At the PBEsol level, a sheet of MoCl3 (+2.4% biaxial strain in its plane) shows an EA of 4.9 eV.

At the MACE-MPA-0 (machine-learned potential) level, Ni2Pd3CoSi3 (space group No. 156) (remark: without LO-TO splitting) shows a highest phonon wavenumber at q = 0 (without LO–TO splitting) of 391 cm-1.

At the PET-OMat-S (machine-learned potential) level, CuNiCo (space group No. 107) (+0.5% uniaxial strain along [110]) shows an average volume per atom of 11 Å^3/atom.

According to SevenNet-0 (machine-learned potential), Hg4SSe2Te (space group No. 156) (remark: without LO-TO splitting) has a highest phonon wavenumber at q = 0 (without LO–TO splitting) of 234 cm-1.

According to PBEsol, Ni8CoFe3 (space group No. 47) has an average volume per atom of 11 Å^3/atom.

At the HSEsol level, GeC (space group No. 156) shows a theoretical direct gap E_g,dir of 4.241 eV.

According to LDA, PbBaSO6 (space group No. 216) (remark: without LO-TO splitting) has a highest phonon wavenumber at q = 0 (without LO–TO splitting) of 770 cm-1.

At the GW (G0W0@PBE) level, GeO2 (space group No. 205) shows a theoretical direct gap E_g,dir of 1.886 eV. In experiments on GeO2 (rutile, P42/mnm), the band gap is 4.6 eV (single crystal, spectroscopic ellipsometry).

At the PBE0@PBE level, Ba2CdO3 (space group C2/c) (on the lattice of Ba2ZnO3) shows a theoretical E_g of 4.5 eV.

According to PBE+D3(BJ), ordered Mg0.5Zn0.5O (space group No. 8) has a directionally averaged hole effective mass (harmonic mean) of 0.847 m_e.

According to r2SCAN, 4H-SiC (space group P63mc) (+1.5% biaxial strain in the (0001) plane) has a theoretical E_g of 2.6 eV. As measured, unstrained SiC (4H, P63mc) has a band gap of 3.2 eV (scanning tunnelling spectroscopy).

According to PET-OMAD-S (machine-learned potential), Zn4SSe2Te (space group No. 82) (+0.75% uniaxial strain along [100]) has an average volume per atom of 23 Å^3/atom.

According to HSE06@PBE, a nanosheet of As2Se3 has a theoretical direct gap E_g,dir of 2.385 eV.

According to PBE, ordered Sn0.5Ge0.5 (space group No. 186) has a total energy with respect to the F222 structure of -124.7 meV per atom.

At the LDA level, PdCo2 (space group No. 63) (spins ferromagnetic) shows a magnetic moment per atom of 1.2 Bohr magnetons per atom.

According to rev-vdW-DF2, GeSi2C2 (space group R3m) (at 0.5 GPa) has a cell length a of 2.891 Å, a lattice parameter c of 52.42 Å, a D_calc of 4.012 g/cm³, an average nearest-neighbor distance ⟨d_NN⟩ of 1.958 Å, a shortest bond length from Si to its first coordination sphere of 1.833 Å and a distance from silicon to the furthest atom in its first coordination sphere of 2.891 Å.